DFT results

formula  space group  case  theory  remark  result  experiment
ordered Ga0.5Al0.5P  P3m1  -  DFT-PBEsol  -  mass density 3.245 g/cm³; average nearest-neighbor distance 2.359 Å; cell parameter a 3.847 Å; unit-cell edge length c 6.334 Å; average of the 4 shortest interatomic distances from the P site 2.362 Å  -
HfMoO5  Pm  biaxially strained by -0.75% in the (001) plane  PET-OMat-S+D3(BJ) (machine-learned potential)  -  volume per atom 13 Å³ per atom  -
AlMo  Cmmm  -  DFT-r2SCAN  -  mass density 6.539 g/cm³; average nearest-neighbor distance 2.680 Å; cell parameter a 3.220 Å; lattice parameter b 4.427 Å; unit-cell edge length c 13.14 Å; average of the 8 shortest interatomic distances from the Al site 2.735 Å  -
LiNbO3  C2/m  -  DFT-PBEsol  -  lowest zone-center optical phonon frequency (negative if imaginary) 66.68 cm^-1  -
Br7ClTaY  P1  ε_biax = +2.4% in the (100) plane, all other strains zero  DFT-HSE06  -  calculated direct gap E_g,dir 2.468 eV  -
rammelsbergite (As2Ni)  Pnnm  -  DFT-r2SCAN  -  lowest zone-center optical phonon frequency (negative if imaginary) 125.3 cm^-1  -
AlBaHSi  P3m1  biaxially strained by +1% in the (10-10) plane  DFT-PBEsol  -  volume per atom 21 Å³ per atom  -
In2GaAlSe6  P-6m2  -  SCAN  doubtful: it includes the strain energy of another functional's geometry  E_f -0.6 eV atom⁻¹  -
B2GaN3  Cmcm  -  rev-vdW-DF2  -  volume per atom 10 Å³ per atom  -
Co2Cs3F9Ni  Cm  -  DFT-r2SCAN  -  net spin moment 0.1 Bohr magnetons per atom  -
GaZn  P4/mmm  -  DFT (LDA)  -  mass density 7.145 g/cm³; average nearest-neighbor distance 2.522 Å; cell parameter a 3.528 Å; unit-cell edge length c 2.522 Å; average of the 14 shortest interatomic distances from the Ga site 2.966 Å  -
AlGaN2  R-3m  -  DFT-PBE  -  mass density 5.691 g/cm³; average nearest-neighbor distance 2.072 Å; cell parameter a 2.952 Å; unit-cell edge length c 14.47 Å; average of the 6 shortest interatomic distances from the Al site 2.057 Å  -
CoCr2FeO6  R3  biaxially strained by -0.5% in the (11-20) plane  DFT-PBEsol  -  net spin moment 1.0 Bohr magnetons per atom  -
Ge3O8Ti  C2/m  biaxially strained by +2% in the (010) plane  DFT-r2SCAN  -  volume per atom 10 Å³ per atom  -
CoGe2Ir3Si2  P4mm  -  PET-OMat-S (machine-learned potential)  -  E_f -0.2 eV atom⁻¹  -
O3-type CrNaS2  -  biaxially strained by -3% in the (0001) plane  DFT-r2SCAN  -  maximum site-projected spin moment 2.808 Bohr magnetons; total energy per atom referenced to zero strain 17.91 meV atom⁻¹; mean in-plane normal stress in the tension-positive convention -5.286 GPa  unstrained CrNaS2 (R-3m): ordered moment 2.48 μB (for Cr, powder neutron diffraction)
LaYAl2O6  R32  -1% biaxial strain in the (0001) plane  MACE-MPA-0 (machine-learned potential)  -  volume per atom 11 Å³ per atom  -
Bi2GeTe4  I-4m2  -  DFT-PBEsol  -  E_f 0.0 eV atom⁻¹  Bi2GeTe4 (R-3m): formation enthalpy -114 kJ/mol
Al7Co2Cu3Ru2  P4mm  pressurized to 3 GPa  DFT-PBE  -  volume per atom 13 Å³ per atom  -
Mn6Ga2CN  P4/mmm  -2.25% uniaxial strain along [001]  DFT-PBEsol  -  electronic density of states near the Fermi level (within about 0.2 eV) 0.758 states/eV per atom; spin polarization near E_F -36.67 %; maximum site-projected spin moment 1.136 Bohr magnetons  -
O5Ta2  Pmmn  biaxially strained by +2% in the (100) plane  PET-MAD-S 1.6 (machine-learned potential)  -  volume per atom 14 Å³ per atom  unstrained O5Ta2 (Pmmm): volume 12.73 Å³/atom (diffraction)
WZrSi2O8  Pm  -  CHGNet 0.3.0 (machine-learned potential)  without LO-TO splitting  highest phonon wavenumber at q = 0 (without LO–TO splitting) 882 cm^-1  -
NiSi2Zr  Pmn2_1  -  DFT-r2SCAN  -  electronic density of states near the Fermi level (within about 0.2 eV) 0.263 states/eV per atom  -
Ag2CoCu2  R3m  ε_biax = +1.5% in the (0001) plane, all other strains zero  DFT-PBEsol  -  average nearest-neighbor distance 2.620 Å; minimum first-shell distance around Cu 2.485 Å; distance from copper to the furthest atom in its first coordination sphere 2.725 Å  -
O6Pb2SbTa  Amm2  -  DFT-PBE  -  volume per atom 19 Å³ per atom  -
O6Pb2TiZr  P4mm  +2.25% [110] uniaxial strain, lateral dimensions fixed  DFT-PBEsol  -  calculated bandgap energy 2.3 eV  -
ordered In0.5Al0.5N  P3m1  -  PBE0  -  calculated bandgap energy 2.6 eV  In0.5Al0.5N (alloy, wurtzite, P63mc): optical gap 2.56 eV (film, sputtered on sapphire, degenerate n-type 10^20-10^21 cm-3, Burstein-Moss shifted)
rutile O2Ti  P4_2/mnm  -  DFT-PBE  -  calculated bandgap energy 1.9 eV  band gap 3.03 eV (rutile, direct forbidden)
ZrNbN2  P-6m2  +3% biaxial strain in the (0001) plane  DFT (LDA)  -  volume per atom 11 Å³ per atom  -
rock-salt CdTe  Fm-3m  -  DFT-r2SCAN  -  volume per atom 28 Å³ per atom  CdTe (F-43m): volume 34.01 Å³/atom (diffraction)
CoNiSi6W  I4mm  pressurized to 6 GPa  SevenNet-0 (machine-learned potential)  -  volume per atom 13 Å³ per atom  -
orthorhombic S2Si  Ibam  -  HSE06@PBE  -  calculated direct gap E_g,dir 4.115 eV  -